Calculated properties

| compound | space group | case | theory | remark | calculated E<sub>g</sub> [eV] | experiment |
|---|---|---|---|---|---|---|
| chalcopyrite copper indium sulfide | I-42d | - | B3LYP | - | 1.41 | band gap 1.53 eV (chalcopyrite, 300 K) |
| monoclinic potassium tin sulfide (K<sub>2</sub>Sn<sub>2</sub>S<sub>5</sub>) | C2/c | - | HSE06+D3 | - | 2.54 | band gap 2.36 eV (monoclinic) |
| cubic double perovskite barium zinc tungstate | - | - | r2SCAN+D4 | - | 3.42 | - |
| Sm2Mn3Sb4S12 | C2/m | - | DFT-r2SCAN | 4f levels left out | 1.19 | optical gap 1.5 eV |
| K2AgVS4 | Fddd | on the r2SCAN+rVV10 structure | CAM-B3LYP | - | 5.07 | - |
| wüstite (iron(II) oxide) | - | at the r2SCAN+U geometry | r2SCAN0 | - | 3.35 | - |
| ZrGeTe4 | Cmc21 | on the r2SCAN+rVV10 structure | r2SCAN with its own U and V | - | 0.69 | band gap 0.5 eV (photoresponse onset) |
| orthorhombic Ag<sub>2</sub>Nb(S<sub>2</sub>)(P<sub>2</sub>S<sub>6</sub>) | Pnma | using the r²SCAN-relaxed structure | HLE17 | - | 2.02 | - |